A sheet of MoS2 (on the lattice of MoSe2) was studied in HSE06@PBE, where its ionization potential (IP) equals 5.89 eV.
CrFePt2P2 (P-62m) was studied in PET-OMat-S (machine-learned potential), where its atomic volume equals 14.1 Å3/atom.
simple cubic Ge was studied in DFT (PBE), where its atomic volume equals 19.9 Å3/atom. As measured, Ge (Fd-3m) has a volume of 22.63 Å³/atom (diffraction).
SnSi3C2Ge2 (Pmm2) (+2.4% biaxial strain in the (001) plane) was studied in MACE-MPA-0 (machine-learned potential) (remark: doubtful: it relaxed to a cell whose proportions differ from the given one's by over 8%), where its E_strained − E_unstrained equals 6.309 meV/atom and its avg. in-plane stress (+ = tension) equals 2.547 GPa.
Within AM05, HfWO5 (C2, No. 5) is found to have a calculated direct band gap of 2.418 eV.
Within DFT (PBE), tetrataenite (NiFe) (+1.5% strain along [001], no Poisson relaxation) is found to have an average DOS within approximately ±0.2 eV of the Fermi level of 0.645 states/eV per atom, an avg. Fermi velocity vF of 4.630 10⁵ m/s, a spin polarization near EF of -46.67 %, a largest local magnetic moment (spin contribution) of 2.675 Bohr magnetons, an E_strained − E_unstrained of 2.096 meV/atom and an axial stress under uniaxial loading (tensile positive) of 4.184 GPa. In the lab, unstrained Fe0.5Ni0.5 (alloy, Fm-3m) shows an ordered moment of 2.54 μB (single crystal, for Fe, 300 K, disordered, neutron scattering).
matlockite-type LaOCl (under biaxial strain of +3% in the (100) plane) was studied in HSE06@PBE, where its calculated band gap equals 6.56 eV.
Within DFT (PBEsol), In2GaAl3P6 (P-4m2) (-2% biaxial strain in the (110) plane) (remark: doubtful) is found to have an effective mass of electrons of 0.34 m_0.
Hf2SnGeO8 (Cmmm, No. 65) was studied in rev-vdW-DF2, where its calculated band gap equals 1.95 eV.
B2S2Te (I4_1md, No. 109) (-3.6% strain along [110], no Poisson relaxation) was studied in DFT (PBE), where its ⟨dNN⟩ equals 1.998 Å, its minimum first-shell distance around Te equals 2.245 Å and its distance from tellurium to the furthest atom in its first coordination sphere equals 2.245 Å.
Within DFT (PBE), KNaBiNbO6 (Pmmm, No. 47) is found to have a lowest zone-centre optic mode frequency (negative when imaginary) of -250.5 1/cm.
BiScO3 (Pnma, No. 62) ([100] axis strained uniaxially by +3%) was studied in DFT (PBEsol), where its atomic volume equals 13.1 Å3/atom. Experimentally, unstrained BiScO3 (C2) has a volume of 13.73 Å³/atom (diffraction).
Ba3SeTe2 (P-6m2, No. 187) was studied in rev-vdW-DF2, where its elastic stiffness constant C13 equals 20.60 GPa, its elastic stiffness constant C33 equals 67.05 GPa and its elastic stiffness constant C44 equals 21.03 GPa.
MnFeNi6 (P4/mmm, No. 123) (under biaxial strain of -2.4% in the (110) plane) was studied in DFT (PBE), where its a equals 3.547 Å, its unit cell dimension c equals 6.940 Å, its ρ_calc equals 8.811 g cm⁻³, its ⟨dNN⟩ equals 2.455 Å, its minimum first-shell distance around Ni equals 2.455 Å and its distance from nickel to the furthest atom in its first coordination sphere equals 2.560 Å.
TaAs2 (I4/mmm, No. 139) was studied in DFT (PBEsol), where its enthalpy of formation equals -0.31 eV/atom.
Within vdW-DF, MnFePd6 (P4/mmm, No. 123) is found to have an average DOS within approximately ±0.2 eV of the Fermi level of 0.677 states/eV per atom, a spin polarization near EF of -25.09 % and a largest local magnetic moment (spin contribution) of 3.811 Bohr magnetons.
Within DFT (LDA), Ga2PAs (P3m1, No. 156) is found to have an atomic volume of 20.9 Å3/atom.
Within MS2, ScAlN2 (P4/mmm, No. 123) (remark: doubtful: it includes the strain energy of another functional's geometry) is found to have an enthalpy of formation of -1.50 eV/atom.
Within DFT (PBE), MgCuNCl (I-4m2) is found to have an a of 4.663 Å, a unit cell dimension c of 10.26 Å, a ρ_calc of 4.090 g cm⁻³ and a ⟨dNN⟩ of 2.129 Å.
CdZnSSe (P3m1) (-1.5% biaxial strain in the (11-20) plane) was studied in GLLB-SC, where its calculated band gap equals 1.82 eV. When Cd0.5Zn0.5S0.5Se0.5 (wurtzite, P63mc) is measured, the band gap is 2.45 eV (film, 300 K, optical transmission).
infinite-layer SrCuO2 (P4/mmm, No. 123) was studied in CHGNet 0.3.0 (machine-learned potential), where its atomic volume equals 13.6 Å3/atom.
Y5InN6 (C2/m, No. 12) was studied in PET-OMat-S (machine-learned potential), where its atomic volume equals 14.5 Å3/atom.
Within GFN1-xTB (tight binding), brookite TiO2 (Pbca, No. 61) (under biaxial strain of +0.5% in the (001) plane) is found to have a calculated direct band gap of 2.115 eV. Measurements on unstrained TiO2 (brookite, Pbca) find a band gap of 3.0 eV.
Cs3ZnBr5 (I4/mcm, No. 140) was studied in DFT (LDA) (remark: doubtful), where its hole effective mass (harmonic mean over directions) equals 2.027 m_0.
YCuMn3O8 (P3m1, No. 156) was studied in PBE+U, where its largest local magnetic moment (spin contribution) equals 3.280 Bohr magnetons.
Within DFT (PBE), In3NAs2 (Imm2, No. 44) is found to have an atomic volume of 24.6 Å3/atom.
Within DFT (r2SCAN), PbTiO2Se (P4/mmm, No. 123) is found to have an enthalpy of formation of -1.80 eV/atom.
Within HSE06@PBE, BN (P-6m2, No. 187) is found to have a calculated band gap of 5.63 eV. Measurements on BN (P-6m2) find an optical gap of 6.04 eV (deep-UV cryogenic micro-photoluminescence of the exciton).
Sc3InN4 (C2/m) was studied in hybrid DFT (HSE06), where its calculated band gap equals 2.07 eV.
Within DFT (PBE), TaW3 (R-3m, No. 166) (remark: doubtful: it includes the strain energy of another functional's geometry) is found to have an enthalpy of formation of 0.45 eV/atom.
Within rigid-ion Morse (force field), GeSi2O6 (C2, No. 5) (under biaxial strain of -1.2% in the (001) plane) is found to have an E_strained − E_unstrained of 0.925 meV/atom and an avg. in-plane stress (+ = tension) of -0.919 GPa.
Within DFT (PBEsol), TaCoCuAl (P4mm, No. 99) (remark: doubtful: it includes the strain energy of another functional's geometry) is found to have an enthalpy of formation of -0.26 eV/atom.